Computed values

Compound, Symmetry, Functional, Mean atomic volume [A^3/atom], observed
CuI, P3m1, PET-MAD-S 1.6+D3(BJ) (machine-learned potential), 25.9, CuI (F-43m): volume = 29.08 Å³/atom (diffraction)
Pb3ZrSn2O9, Amm2, DFT-PBEsol, 14.0, -
ZnCdAl4O8, F-43m, AM05, 10.1, -
HfSnGeSiO8, P-1, DFT-PBEsol, 10.6, -
Pb6SeTe5, P-3m1, DFT (r2SCAN), 34.0, -
Ga2AlSbAs2, Imm2, DFT-PBEsol, 24.9, -
AlBN2, R3m, PET-MAD-S 1.6+D3(BJ) (machine-learned potential), 8.1, -
V2CoNi3Sn2, Pn-3m, MACE-MPA-0 (machine-learned potential), 13.8, -
PbCdSSe, R3m, SevenNet-0 (machine-learned potential), 26.0, -
α-Ti2O3, -, MACE-MPA-0 (machine-learned potential), 10.6, volume = 10.53 Å³/atom (diffraction)
Fe3Sn, Fm-3m, SevenNet-0 (machine-learned potential), 13.7, Fe3Sn (P63/mmc): volume = 13.98 Å³/atom (diffraction)
AlCo3, Pm-3m, DFT (LDA), 10.4, -
La2GaAl2As, Imm2, DFT-PBEsol, 23.0, -
scheelite SrWO4, I4_1/a, DFT-PBEsol, 14.4, -
BiLuO3, P3m1, SevenNet-0 (machine-learned potential), 14.2, -
Hf2TiN3, Immm, DFT-PBE, 11.1, -
Pt, -, PW91, 15.7, volume = 15.09 Å³/atom (diffraction)
Li2AgCu2Cl5, C2/m, DFT-PBEsol, 20.6, -
CsTlI3, Pm-3m, DFT-PBE, 49.6, -
PdAg2, C2/m, EAM (force field), 16.1, -
Al5In3P4As4, P1, DFT-PBE, 24.1, -
ellisite (Tl3AsS3), -, WC, 25.5, volume = 26.41 Å³/atom (diffraction)
CoNiSnSi, P4mm, DFT (LDA), 13.3, -
ScInN2, P4/mmm, MACE-MPA-0+D3(BJ) (machine-learned potential), 12.0, -